ReSnS4 [No. 74] by MACE-MPA-0 (machine-learned potential) -> shear modulus (Hill average) 21.09 GPa, Young's modulus (Hill average) 52.75 GPa
ZnCd2S2Se [P3m1] by MACE-MPA-0 (machine-learned potential) -> shear modulus (Hill average) 17.15 GPa, Young's modulus (Hill average) 46.33 GPa, elastic constant C11 79.83 GPa, elastic constant C12 38.85 GPa, elastic constant C13 33.78 GPa, elastic constant C33 92.46 GPa
AlScO3 [No. 161] by MACE-MPA-0 (machine-learned potential) -> shear modulus (Hill average) 102.8 GPa, Young's modulus (Hill average) 259.0 GPa, elastic constant C11 367.7 GPa, elastic constant C12 159.9 GPa, elastic constant C13 91.52 GPa, elastic constant C33 249.0 GPa [measured: AlScO3 (perovskite, Pnma): shear modulus = 140 GPa (isotropic aggregate)]
InN [No. 194] by r2SCAN meta-GGA (remark: doubtful) -> shear modulus (Hill average) 46.65 GPa, Young's modulus (Hill average) 128.3 GPa, Poisson's ratio (Hill average) 0.376
Co [No. 225] by SevenNet-l3i5 (machine-learned potential) -> shear modulus (Hill average) 63.01 GPa, Young's modulus (Hill average) 156.1 GPa, elastic constant C11 131.8 GPa, elastic constant C12 83.21 GPa, elastic constant C44 116.8 GPa, Poisson's ratio (Hill average) 0.238 [measured: Young's modulus = 199.7 GPa (β (fcc), 298 K), C11 = 225 GPa (298 K), C12 = 160 GPa (298 K), C44 = 92 GPa (298 K), Poisson's ratio = 0.337 (β (fcc), 298 K); Co (P63/mmc): shear modulus = 79 GPa]
Fe2PtNi5 [Cmmm] by MACE-MPA-0 (machine-learned potential) -> shear modulus (Hill average) 99.46 GPa, Young's modulus (Hill average) 258.6 GPa
W4Ta [No. 12] by EAM (force field) -> shear modulus (Hill average) 135.8 GPa, Young's modulus (Hill average) 351.3 GPa, Poisson's ratio (Hill average) 0.294, longitudinal speed of sound in a polycrystal 4.976 km/s, transverse speed of sound in a polycrystal 2.689 km/s, elastic Debye temperature 353.1 K [measured: Ta0.20W0.80 (alloy, A2 (bcc), Im-3m): Debye temperature = 354 K (calorimetric, low-temperature limit); Ta0.2W0.8 (alloy, Im-3m): Young's modulus = 321 GPa (polycrystal, powder metallurgy, read from smoothed curve)]
Ga2RhRu [No. 123] by PET-OMat-S (machine-learned potential) -> shear modulus (Hill average) 83.65 GPa, Young's modulus (Hill average) 218.7 GPa, elastic constant C11 298.2 GPa, elastic constant C12 136.8 GPa, elastic constant C13 133.2 GPa, elastic constant C33 301.2 GPa
Cd3ZnSe4 [No. 215] by Stillinger-Weber (force field) -> shear modulus (Hill average) 31.63 GPa, Young's modulus (Hill average) 80.19 GPa, elastic constant C11 91.60 GPa, elastic constant C12 40.42 GPa, elastic constant C44 36.45 GPa, Poisson's ratio (Hill average) 0.268
cryolite-type Na3YF6 [P21/c] by PET-MAD-S 1.6 (machine-learned potential) -> shear modulus (Hill average) 20.24 GPa, Young's modulus (Hill average) 51.91 GPa, Poisson's ratio (Hill average) 0.282, longitudinal speed of sound in a polycrystal 4.555 km/s, transverse speed of sound in a polycrystal 2.509 km/s, elastic Debye temperature 345.1 K
BiKO3 [No. 221], at the lattice parameters of KNbO3 by DFT (PBE) -> shear modulus (Hill average) 100.6 GPa, Young's modulus (Hill average) 257.9 GPa, elastic constant C11 448.2 GPa, elastic constant C12 71.79 GPa, elastic constant C44 64.28 GPa, Poisson's ratio (Hill average) 0.282
rhombohedral Sb [R-3m] by DFT (PBEsol) -> shear modulus (Hill average) 29.29 GPa, Young's modulus (Hill average) 72.08 GPa, elastic constant C11 100.9 GPa, elastic constant C12 27.61 GPa, elastic constant C13 27.66 GPa, elastic constant C33 52.49 GPa [measured: shear modulus = 19.6 GPa (291 K), Young's modulus = 77.9 GPa (as-cast), C11 = 101.3 GPa (single crystal, 295 K), C12 = 32.2 GPa (α-As type), C13 = 29.2 GPa (single crystal, 295 K), C33 = 45 GPa (single crystal, 295 K)]
NiMn2Fe [No. 123], at the lattice parameters of FePt2Ni by MACE-MPA-0 (machine-learned potential) -> shear modulus (Hill average) 37.52 GPa, Young's modulus (Hill average) 92.06 GPa, elastic constant C11 90.24 GPa, elastic constant C12 26.34 GPa, elastic constant C13 51.29 GPa, elastic constant C33 67.35 GPa
Al2Ga3YN6 [No. 8] by PET-OMAD-S (machine-learned potential) -> shear modulus (Hill average) 69.08 GPa, Young's modulus (Hill average) 182.1 GPa
Al8Fe4Th [No. 139] by PET-OMat-S (machine-learned potential) -> shear modulus (Hill average) 82.33 GPa, Young's modulus (Hill average) 201.2 GPa, elastic constant C11 269.8 GPa, elastic constant C12 55.23 GPa, elastic constant C13 41.65 GPa, elastic constant C33 268.0 GPa
ZnHgSiTe4 [No. 82] by DFT (PBE) -> shear modulus (Hill average) 14.02 GPa, Young's modulus (Hill average) 35.35 GPa, elastic constant C11 39.29 GPa, elastic constant C12 12.76 GPa, elastic constant C13 20.70 GPa
GaInAg2Se4 [No. 82] by r2SCAN meta-GGA -> shear modulus (Hill average) 15.31 GPa, Young's modulus (Hill average) 41.97 GPa, elastic constant C11 68.69 GPa, elastic constant C12 47.67 GPa, elastic constant C13 47.76 GPa
SnO2 [No. 154] by MACE-MPA-0 (machine-learned potential) -> shear modulus (Hill average) 4.38 GPa, Young's modulus (Hill average) 10.29 GPa, elastic constant C11 15.67 GPa, elastic constant C12 4.93 GPa, elastic constant C13 -1.58 GPa, elastic constant C33 13.97 GPa [measured: SnO2 (P42/mnm): shear modulus = 98 GPa (polycrystal, 293 K), Young's modulus = 230 GPa (typical, dense ceramic)]
rocksalt SiC [No. 225] by GFN1-xTB (tight binding) -> shear modulus (Hill average) 203.2 GPa, Young's modulus (Hill average) 475.1 GPa, energy relative to the P63mc structure 821.0 meV/atom [measured: SiC (phase not stated): shear modulus = 168 GPa (298 K); SiC (α, P63mc): Young's modulus = 410 GPa (ceramic of density 3.10 g/cm3)]
CdHgC2O6 [No. 148] by MACE-MPA-0 (machine-learned potential) -> shear modulus (Hill average) 18.59 GPa, Young's modulus (Hill average) 51.78 GPa, elastic constant C11 141.8 GPa, elastic constant C12 93.28 GPa, elastic constant C13 63.79 GPa, elastic constant C33 73.13 GPa
CsNaH2 [R-3m] by DFT (PBEsol) -> shear modulus (Hill average) 7.41 GPa, Young's modulus (Hill average) 19.02 GPa, elastic constant C11 21.18 GPa, elastic constant C12 13.27 GPa, elastic constant C13 7.03 GPa
Ta2LiNaO6 [No. 65] by SevenNet-l3i5 (machine-learned potential) -> shear modulus (Hill average) 100.1 GPa, Young's modulus (Hill average) 241.6 GPa, Poisson's ratio (Hill average) 0.207, longitudinal speed of sound in a polycrystal 6.324 km/s, transverse speed of sound in a polycrystal 3.843 km/s, elastic Debye temperature 552.8 K
Ru2CSi [No. 4] by MACE-MPA-0 (machine-learned potential) -> shear modulus (Hill average) 65.37 GPa, Young's modulus (Hill average) 171.2 GPa
PdS [No. 131] by r2SCAN meta-GGA -> shear modulus (Hill average) 21.47 GPa, Young's modulus (Hill average) 60.43 GPa, elastic constant C11 156.7 GPa, elastic constant C12 46.42 GPa, elastic constant C13 99.83 GPa, elastic constant C33 243.1 GPa